- cubic barium metatitanate [Pm-3m]: HISS computed smallest direct gap 4.040 eV; vs measured: band gap = 3.41 eV (thermal gap from high-temperature equilibrium conductivity (above 600 C), conductivity minimum vs PO2)
- arsenopyrite-type iridium dinitride, (100) biaxial strain, ε = -0.75%: HSEsol computed smallest direct gap 1.769 eV
- Sn2HfPbO6 [P4mm]: LDA computed smallest direct gap 2.267 eV
- C5H5NS3 [P-1]: LDA computed smallest direct gap 1.690 eV
- In3Al2BP6 [P3m1]: r2SCAN0 computed smallest direct gap 1.403 eV
- Mg6STe5 [P3m1]: WC computed smallest direct gap 1.906 eV
- Ag3AlGa2S6 [P31c], uniaxial strain ε = +1.6% along [11-20]: SG4 computed smallest direct gap 1.239 eV
- NaSeO4 [P-1]: TASK computed smallest direct gap 4.541 eV
- Sr3SiO [Pnma], -1.2% biaxial strain in the (001) plane: HSE06 computed smallest direct gap 0.813 eV; vs measured: unstrained Sr3SiO (Pnma): band gap = 0.84 eV (powder, diffuse reflectance)
- Ca3Ga2O6 [I4/mmm], uniaxial strain ε = -1% along [100]: GW (G0W0 from PBE) computed smallest direct gap 3.995 eV, median optical transition energy 10.24 eV
- NaAlS2 [R3m]: HSE06 computed smallest direct gap 3.730 eV, median optical transition energy 7.818 eV
- LiNCO [R-3]: PBE0 computed smallest direct gap 7.315 eV
- epsilon-indium(II) selenide, ε = +3.6% along [11-20], all other strain components zero: evGW0@r2SCAN computed smallest direct gap 1.135 eV; vs measured: unstrained InSe (P-6m2): band gap = 1.31 eV (4 K, near-band-edge photoluminescence peak)
- ordered In0.4Al0.2Ga0.4P0.8As0.2 [Cm], ε = +2.4% along [100], all other strain components zero: r²SCAN computed smallest direct gap 1.317 eV
- Ag2TlNbO4 [I-42m]: HSE06 computed smallest direct gap 3.590 eV
- ordered LaInO2I1.5Br0.5 [I4mm]: evGW0@PBEsol computed smallest direct gap 1.736 eV
- chalcopyrite CuGaS2 [I-42d], -3% uniaxial strain along [110]: SCAN0 computed smallest direct gap 3.141 eV; vs measured: unstrained CuGaS2 (I-42d): band gap = 2.43 eV
- β-tellurium(VI) oxide, uniaxial strain ε = -2.4% along [0001]: TPSSh computed smallest direct gap 2.627 eV
- AgFeS2 (silver iron disulfide) [I-4]: evGW@r2SCAN computed smallest direct gap 2.751 eV
- PN2Cl5 [P1]: HSE06+D3 computed smallest direct gap 4.479 eV
- InGaAl5P7 [R3m], (0001) biaxial strain, ε = +2%: HSE06 computed smallest direct gap 2.149 eV, hole effective mass mh* harmonically averaged over directions 0.402 m_e, strain-induced change in total energy 9.769 meV per atom, ⟨σ∥⟩ (tension positive) 3.591 GPa
- CdHgZn4S6 [P3m1]: r²SCAN computed smallest direct gap 1.192 eV
- TlLi2BiCl6 [R-3]: HSE06 computed smallest direct gap 4.279 eV
- CsLuS2 [R-3m]: HSE06 computed smallest direct gap 3.789 eV